Calculated properties

[EAM (force field)] intermetallic WMo₆ (Fmmm, orthorhombic): V/N = 16 Å³ per atom
[r²SCAN+D3(BJ)-ATM] Ti8C5 (R-3m), -0.5% biaxial strain in the (11-20) plane: V/N = 12 Å³ per atom
[DFT-PBEsol] ilmenite-type manganese metastannate (R-3, rhombohedral), +3% (0001) biaxial strain: V/N = 12 Å³ per atom [experiment: unstrained MnSnO3 (R-3): volume 12.02 Å³/atom (diffraction)]
[DFT-PBEsol] ZrTi4N5 (I4/m), -1.5% uniaxial strain along [100]: V/N = 10 Å³ per atom
[DFT-PBE] Sc3Ga2N5 (I4/mmm), +2.4% biaxial strain in the (001) plane: V/N = 11 Å³ per atom
[DFT-PBE] InGa3As4 (Cm), +0.8% biaxial strain in the (100) plane: V/N = 26 Å³ per atom
[EAM (force field)] intermetallic Ta₂CuAl₅ (P4/mmm, tetragonal): V/N = 16 Å³ per atom
[MEAM (force field)] SiC₃ (R3m, rhombohedral): V/N = 7 Å³ per atom
[DFT-PBE] antifluorite sodium sulphide (Fm-3m, cubic), -1.6% (001) biaxial strain: V/N = 23 Å³ per atom [experiment: unstrained Na2S (Fm-3m): volume 23.39 Å³/atom (diffraction)]
[PET-MAD-S 1.6 (machine-learned potential)] Ta5NbV2C8 (P2/m), +1.5% uniaxial strain along [100]: V/N = 11 Å³ per atom
[PET-OMAD-S+D3(BJ) (machine-learned potential)] Ca₂TiGeN₄ (I-4, tetragonal), uniaxial strain ∥ [100]: -3%: V/N = 13 Å³ per atom
[MACE-MPA-0 (machine-learned potential)] SnSi₅C₄Ge₂ (R3, rhombohedral): V/N = 15 Å³ per atom
[DFT-PBE] calcium nitride fluoride (R-3m, rhombohedral): V/N = 16 Å³ per atom
[PET-OMAD-S (machine-learned potential)] PbSiGe₂ (Pmm2, orthorhombic): V/N = 26 Å³ per atom
[DFT-r2SCAN] scrutinyite-type stannic oxide, uniaxial strain ∥ [100]: -2.25%: V/N = 12 Å³ per atom [experiment: unstrained SnO2 (P42/mnm): volume 11.91 Å³/atom (diffraction)]
[PET-OMat-S+D3(BJ) (machine-learned potential)] ordered Mg₀.₅Zn₀.₅O (P3m1, trigonal), +2.4% (0001) biaxial strain: V/N = 12 Å³ per atom
[PET-OMat-S (machine-learned potential)] Ba2TiPbO6 (P4/mmm), at 16 GPa: V/N = 13 Å³ per atom
[DFT-PBEsol] YHfNO2 (Pmma): V/N = 13 Å³ per atom
[DFT-PBEsol] intermetallic RuCoAl (Cmcm, orthorhombic), +1% (001) biaxial strain: V/N = 13 Å³ per atom
[SevenNet-l3i5 (machine-learned potential)] lithium silver chloride (LiAgCl₂) (R-3m, rhombohedral), uniaxial strain ∥ [1-100]: -1.6%: V/N = 20 Å³ per atom
[DFT-PBEsol] calcium titanium tin oxide (Ca₂TiSnO₆) (Amm2, orthorhombic): V/N = 12 Å³ per atom
[GFN1-xTB (tight binding)] boron nitride (P-6m2, hexagonal), uniaxial strain ∥ [11-20]: -3%: V/N = 9 Å³ per atom [experiment: unstrained BN (F-43m): volume 5.91 Å³/atom (diffraction)]
[PET-OMat-S (machine-learned potential)] yttrium orthoaluminate (R-3c, rhombohedral): V/N = 10 Å³ per atom [experiment: YAlO3 (P63/mmc): volume 12.34 Å³/atom (diffraction)]
[DFT (LDA)] intermetallic LiBaBi (P-6m2, hexagonal): V/N = 31 Å³ per atom
[DFT-PBEsol] intermetallic PtHgIn (P3m1, trigonal), -2.4% (0001) biaxial strain: V/N = 21 Å³ per atom
[DFT-PBE] cobalt nickel cadmium carbide (Co₃Ni₃Cd₂C₂) (P4mm, tetragonal), +0.5% (110) biaxial strain: V/N = 11 Å³ per atom
[PET-OMat-S (machine-learned potential)] Na₂Zn₂CSe (P4mm, tetragonal), uniaxial strain ∥ [001]: -2.4%: V/N = 18 Å³ per atom
[vdW-DF-C09] Cu5S4Se (R3m): V/N = 18 Å³ per atom
[PET-OMat-S (machine-learned potential)] NbSi₃C₂Ge₂ (P3m1, trigonal), under an applied pressure of 6 GPa: V/N = 14 Å³ per atom
[CHGNet 0.3.0 (machine-learned potential)] ε-iron monosilicide (P2₁3, cubic), +0.5% (111) biaxial strain: V/N = 11 Å³ per atom
[MACE-MPA-0 (machine-learned potential)] iron(III) oxide (R-3c, rhombohedral), +3% (0001) biaxial strain: V/N = 11 Å³ per atom [experiment: unstrained Fe2O3 (C2/c): volume 10.07 Å³/atom (293 K, diffraction)]
[DFT-PBE] chalcopyrite magnesium germanium phosphide: V/N = 23 Å³ per atom